Computed values

crystal  space group  system  method  remark  result  measured
Y4SiPTe2  No. 10  -  TM  -  V/N 26.0 A^3/atom  -
scheelite-type ScVO4  No. 88  -  HISS  -  computed largest E_g near the Fermi energy 4.947 eV; computed energy separation between the highest filled and lowest empty states 4.947 eV  ScVO4 (I41/amd): optical gap 3.49 eV (77 K, lowest band of the luminescence excitation spectrum)
MgNi2Cu3  No. 166  -  r2SCAN+rVV10  -  density of states within about 0.4 eV of the Fermi energy 0.610 states/eV per atom  -
Cd3O2S  No. 9  -  AM05  doubtful: it includes the strain energy of another functional's geometry  formation energy per atom -0.84 eV/atom  -
wurtz-stannite Ag2CdSnS4  -  -  PBEsol  doubtful: the gap is so narrow that the bands may be inverted  m_h* (harmonic average over directions) 0.146 m0  -
(010)-oriented TiMo3 surface  No. 71  4.4 Å film  LDA  -  computed band gap 0.00 eV  -
BaSrBiF2  I4mm  -  PBEsol  -  formation energy per atom -2.72 eV/atom  -
SrMg4Zn  No. 51  neutral vacant zinc site (Va_Zn), 48-atom cell, from the pure elements  r²SCAN  -  ΔE_f 0.89 eV  -